Pd3Bi2 (space group P-6m2) was studied in LDA, where its bulk modulus B equals 126 GPa. Within r2SCAN, Ca3Y2Cu5O10 (space group P4/mmm) is found to have a bulk modulus B of 138 GPa. Within r2SCAN, Li3In7 (space group P63mc) is found to have a ΔEf of -0.15 eV/atom. Within vdW-DF3-opt2, Ba3Pd3Al2 (space group P-62m) is found to have an atomic volume of 29.1 Å3/atom. the TiNb3Te3I5 (11-2) surface (space group Cm) was studied in r2SCAN+rVV10 (remark: may be polar), where its surface energy σ equals 0.44 J/m2. Pt5SeS4 (space group P42/m) was studied in r2SCAN, where its atomic volume equals 19.2 Å3/atom. CuAsS2 (space group R-3) was studied in r2SCAN+rVV10, where its net magnetization equals 0.00 μ_B/atom. Ag3Ge5As6 (space group I-43m) was studied in r2SCAN, where its net magnetization equals 0.00 μ_B/atom. Within r2SCAN, ZrN (space group P63/mmc) is found to have a minimum over directions of the r2SCAN phonon-limited resistivity ρ at 300 K of 18.28 μΩ-cm, a ratio of the largest to the smallest principal resistivity calculated with r2SCAN of 2.56, an electrical resistivity due to phonon scattering at 77 K, calculated with Ziman's formula and the r2SCAN functional of 2.08 μΩ-cm, a r2SCAN phonon-limited TCR at 300 K of 0.459 % per K, a τ_Drude (300 K, r2SCAN) of 29.4 fs and a ħω_p (r²SCAN) of 2.33 eV. In experiments on ZrN (Fm-3m), the plasma energy is 8.07 eV (film, 295 K, Drude-Lorentz fit to published optical spectra). Within r2SCAN, Li2AsP (space group P21/c) is found to have an atomic volume of 16.9 Å3/atom. Within r2SCAN+U+rVV10, TiV2O7 (space group Pa-3) is found to have an atomic volume of 15.5 Å3/atom. marcasite-type RuAs2 (temperature: 300, bands: hse06, carriers: electrons, doping: 19) was studied in r2SCAN's bands fitted to HSE06's (with spin-orbit coupling), where its Eg of the adopted band structure in HSE06 with spin-orbit interaction equals 0.97 eV. the Sc6AsSe5 (10-1) surface (space group C2/m) was studied in r2SCAN, where its vacuum work function equals 3.08 eV. Ca4ZrN3 (space group R-3m) was studied in the RPA on the rivals' mixture (on r2SCAN's orbitals), where its RPA energy relative to competing phases equals 94 meV/atom. Ag3PSe4 (space group P21212) was studied in r2SCAN+rVV10, where its mass density equals 5.67 g/cm^3, its formation energy with respect to competing phases equals 40 meV/atom and its energy of cohesion equals 3.09 eV/atom. Within PBEsol, the VW (041) surface (space group Cmmm) is found to have a surface energy σ of 3.62 J/m2. Within r2SCAN, NbOsSn (space group F-43m) is found to have a net magnetization of 0.00 μ_B/atom. In2Se3 (space group P21) (temperature: 600, bands: hse06, carriers: electrons, doping: 19) was studied in AMSET without the carriers' screening of phonons (r2SCAN's bands fitted to HSE06's, with spin-orbit coupling), where its n-type carrier mobility at 600 K computed with AMSET equals 27 cm²/Vs, its electron mobility μe at 600 K along the second-highest-mobility axis (AMSET) equals 26 cm²/Vs, its POP share of the total electron scattering rate at 600 K (pure crystal) equals 96 %, its electron POP scattering rate at 600 K (undoped crystal) equals 190.8 per ps, its μn from AMSET at 600 K and 10¹⁹ electrons/cm³ equals 26 cm²/Vs and its electrical conductivity at an electron concentration of 10¹⁹ cm⁻³ and 600 K (AMSET) equals 41 S/cm. Within r2SCAN, from the Fermi surface, Ti6Ni17Si7 (space group Fm-3m) is found to have an average plasma frequency ωp of 1.84 eV. Within an optimally tuned hybrid with spin-orbit coupling, SnGeO4 (space group Cmmm) is found to have a theoretical electronic band gap of 3.67 eV. Within r2SCAN, Sc3Ga4O10 (space group R-3m) is found to have an atomic volume of 11.6 Å3/atom. Within HSE06, GaAlAsP (space group R3m) is found to have a theoretical electronic band gap of 2.07 eV. B2O3 (space group P212121) was studied in HSE06+D3, where its ΔEf equals -2.41 eV/atom. In experiments on B2O3 (phase not stated), the formation enthalpy is -1273.5 kJ/mol (298.15 K). Within r2SCAN, Zr2Nb3C4O (space group R-3m) is found to have a mass density of 7.39 g/cm^3, a formation energy with respect to competing phases of 106 meV/atom, an energy of cohesion of 7.56 eV/atom and a DOS at the Fermi level of 0.33 per eV per atom.